First-principles data

At the r2SCAN+U level, orthorhombic Ra2La2Mn4O11 (Cmmm) shows a magnetic moment of 0.00 μB/atom. According to r2SCAN+rVV10, InGa2Br8 (C2/m) has a magnetic moment of 0.00 μB/atom. According to r²SCAN, orthorhombic LaFe6Ga6 (Immm) has a magnetic moment of 1.08 μB/atom. According to r2SCAN+U, tetragonal Ba2CuZnO4 (P4/mmm) has a magnetic moment of 0.00 μB/atom. At the r2SCAN+U+rVV10 level, Co(H2SeO3)2Cl2·2H2O (P21/c) shows a magnetic moment of 0.00 μB/atom. In the lab, UIrSi3 (I4mm) shows a saturation moment per atom of 0.132 μB (single crystal, in a saturating field, along c, 2 K, magnetisation). According to r²SCAN, tetragonal UIrSi3 (I4mm) has a magnetic moment of 0.00 μB/atom. According to r²SCAN, orthorhombic Hf2Fe5B4 (Fmmm) has a magnetic moment of 0.26 μB/atom. At the r²SCAN level, cubic Sc3AgC (Pm-3m) shows a magnetic moment of 0.32 μB/atom. According to r2SCAN+U, triclinic Rb2Np3RuO12 (P-1) has a magnetic moment of 0.17 μB/atom. At the r2SCAN+rVV10 level, orthorhombic KCeZnSe3 (Cmcm) shows a magnetic moment of 0.00 μB/atom. According to r²SCAN, hexagonal ScSe (scandium monoselenide) (P63/mmc) has a magnetic moment of 0.00 μB/atom. According to r²SCAN, hexagonal Ti5Te (P-62m) has a magnetic moment of 0.02 μB/atom. According to r²SCAN, tetragonal Ba3Sr (P4/mmm) has a magnetic moment of 0.04 μB/atom. According to r²SCAN, monoclinic Zr2V4Fe3C3 (C2/c) has a magnetic moment of 0.00 μB/atom. At the r²SCAN level, Co2Pt (I4/mmm) shows a magnetic moment of 1.40 μB/atom. According to r2SCAN+rVV10, CsRb2PuCl5 (Immm) has a magnetic moment of 0.66 μB/atom. At the r2SCAN+U+rVV10 level, orthorhombic Rb2MnBr2Cl2 (Immm) shows a magnetic moment of 0.00 μB/atom. According to r²SCAN, CeNiAl4 (Cmcm) has a magnetic moment of 0.00 μB/atom. According to r²SCAN, orthorhombic V5As (Cmmm) has a magnetic moment of 0.06 μB/atom. According to r2SCAN+U, hexagonal KCoCl3 (P63/mmc) has a magnetic moment of 0.00 μB/atom. At the r2SCAN+rVV10 level, monoclinic Tl3BiPu2S6 (C2/m) shows a magnetic moment of 0.00 μB/atom. According to r²SCAN, monoclinic K3Np(PO4)2 (P21/m) has a magnetic moment of 0.29 μB/atom. At the r2SCAN+rVV10 level, rhombohedral Cs3Gd2Br9 (R-3c) shows a magnetic moment of 0.00 μB/atom. According to r2SCAN+rVV10, monoclinic K2TcI2Br4 (C2/m) has a magnetic moment of 0.00 μB/atom. According to r²SCAN, tetragonal SrAgF4 (I4/mcm) has a magnetic moment of 0.00 μB/atom. According to r²SCAN, tetragonal CePt2GeSi (P4/nmm) has a magnetic moment of 0.00 μB/atom. According to r²SCAN, tetragonal Sc2FeAg (P4/mmm) has a magnetic moment of 0.24 μB/atom. At the r2SCAN+U level, orthorhombic CoPd3O6 (Cmmm) shows a magnetic moment of 0.00 μB/atom. At the r²SCAN level, tetragonal Hf3FePd12 (P4/mmm) shows a magnetic moment of 0.00 μB/atom. According to r²SCAN, Ti4CoAu (P4/mmm) has a magnetic moment of 0.08 μB/atom. According to r2SCAN+rVV10, rhombohedral KBa3NpS6 (R-3c) has a magnetic moment of 0.00 μB/atom. According to r²SCAN, orthorhombic ZrBe (Cmcm) has a magnetic moment of 0.00 μB/atom.